DFT results

| Formula | Space group | System | Theory | Remark | Result | measured |
|---|---|---|---|---|---|---|
| hexagonal W2N3(0001) surface | - | - | r2SCAN | on (0001), nearest to N | barrier to splitting gaseous H2 in r2SCAN 0.725 eV; transition-state energy for splitting H2 in r2SCAN 0.72 eV | - |
| Cu2ZnIn2S5 | Cm, monoclinic | Cr(In) | the study of a defect (r2SCAN, against HSE06's band edges) | - | defect's formation energy in mid-gap, under the growth that favours it 0.97 eV | - |
| BiSbO4 | P2_1/c, monoclinic | - | r2SCAN+rVV10 | - | volume 14.1 Å³ per atom | BiSbO4 (C2/c): volume 12.86 Å³/atom (293 K, diffraction) |
| Cu3FeS4 | I-42m, tetragonal | - | HSE06 | - | calculated band gap 0.00 eV | - |
| SrMgCu4(110) surface | F-43m, cubic | - | r2SCAN | - | surface energy 0.87 J/m² | - |
| Sc2Ge(201) surface | Pnma, orthorhombic | - | r2SCAN | perhaps lowered by a distortion | surface energy 1.44 J/m² | - |
| Bi11Sc12O44(PO4) | C2 | - | HSEsol | - | net magnetic moment 0.00 μB per atom | - |
| Rb2CaWO2(PO4)2 | C2, monoclinic | - | r2SCAN | - | density 4.04 g/cm³; energy above competing phases 5 meV/atom; cohesive energy 5.55 eV/atom | - |
| C6H18B10O2(10-1) surface | P-1, triclinic | - | r2SCAN+rVV10 | - | surface energy 0.10 J/m² | - |
| V2Al5Ge5 | Cmcm | - | PBEsol | - | density 5.13 g/cm³; energy above competing phases -15 meV/atom; states at Fermi level 0.30 per eV per atom | - |
| YHf3Ir2 | Pmc2_1, orthorhombic | - | r2SCAN | - | shear modulus 41 GPa; Young's modulus 112 GPa | - |
| MgZn2S3 | Cmc2_1, orthorhombic | - | a calculation of effective masses (r2SCAN on HSE06's structure, without spin-orbit coupling) | - | holes' distance to the next band at their edge 0.01 eV | - |
| ScB4 | P4/mbm, tetragonal | - | r2SCAN+rVV10 | - | shear modulus 107 GPa; Young's modulus 269 GPa | - |
| CdPt2Se3 | P-3m1 | - | r2SCAN | - | net magnetic moment 0.00 μB per atom | - |
| Li2GeTeO6 | R3, rhombohedral | - | r2SCAN | - | density 4.96 g/cm³; energy above competing phases -19 meV/atom; cohesive energy 4.38 eV/atom | - |
| Mg2CdS3 | Cmc2_1, orthorhombic | - | HSE06 | - | calculated band gap 3.74 eV | - |